First-principles data

PBE gives In₂B₂N₃As [Cm, monoclinic] (with the lattice vectors of In₂B₂N₃P) a mean distance to the nearest neighbour of 1.744 Å and a mean distance from the As site to its 3 nearest neighbours of 2.115 Å. PBEsol gives Cr2Fe2C [P4/mmm] (+2% uniaxial strain along [001]) (remark: doubtful: the average over energy may be far from the value at the Fermi level itself, and can even change the other way) a density of states within about 0.2 eV of the Fermi level of 0.885 states/eV per atom. PW91 gives L10 PtZn a density of states within about 0.2 eV of the Fermi level of 0.227 states/eV per atom and a mean Fermi velocity of 11.02 10⁵ m/s. MACE-MPA-0+D3(BJ) (machine-learned potential) gives AlGaP₂S₈ [C2, monoclinic] a volume of 21.3 Å³/atom. PBE gives Ag₂CuSn intermetallic [Pmm2, orthorhombic] (under biaxial strain of -2% in the (001) plane) a longest distance from Cu to its first shell of neighbours of 3.043 Å and a strain normal to the (001) plane of 2.688 %. PBEsol gives tantala (Ta₂O₅) [Pbam, orthorhombic] (under biaxial strain of -3% in the (001) plane) a volume of 16.3 Å³/atom. In experiments on unstrained Ta2O5 (Pmmm), the volume is 12.73 Å³/atom (diffraction). PBE+D3(BJ) predicts that Ta₂WMoSe₈ (tantalum tungsten molybdenum selenide) [P3m1, trigonal] ((0001) in-plane biaxial strain of +3%, no out-of-plane cell relaxation) has a mean distance to the nearest neighbour of 2.587 Å, a shortest distance from Ta to its first shell of neighbours of 2.602 Å and a longest distance from Ta to its first shell of neighbours of 2.605 Å. PBEsol gives Fe₄Pd intermetallic [I4/mmm, tetragonal] (with the lattice vectors of Fe₄Ni) a magnetic moment of 1.98 μB/atom. GFN1-xTB (tight binding) predicts that BiTe [R-3m] (remark: doubtful: it relaxed to a cell whose proportions differ from the given one's by over 8%) has a volume of 28.9 Å³/atom. As measured, BiTe (P-3m1) has a volume of 33.89 Å³/atom (diffraction). PBEsol predicts that a two-dimensional structure of tungsten disulfide (WS₂) has a lattice constant a of 3.146 Å, a mean distance to the nearest neighbour of 2.400 Å, a height between the outermost atoms of 3.137 Å, a shortest distance from S to its first shell of neighbours of 2.400 Å and a longest distance from S to its first shell of neighbours of 2.400 Å. r2SCAN predicts that RuPt intermetallic [P-6m2, hexagonal] (8 GPa) has a theoretical band gap of 0.00 eV. r2SCAN gives Sc₃TiO₆ (scandium titanium oxide) [P-62m, hexagonal] a volume of 14.2 Å³/atom. PBE+D3(BJ) gives AlB₃N₄ [P-6m2, hexagonal] a volume of 10.7 Å³/atom. PBEsol gives Cu₂NF [P-4m2, tetragonal] (5 GPa) a theoretical band gap of 0.00 eV. PET-OMAD-S+D3(BJ) (machine-learned potential) predicts that HgZnSeTe [R3m, rhombohedral] (+2% [11-20] uniaxial strain) has a volume of 27.4 Å³/atom. PBE gives MnCuInAl [P4mm] a magnetic moment of 0.65 μB/atom.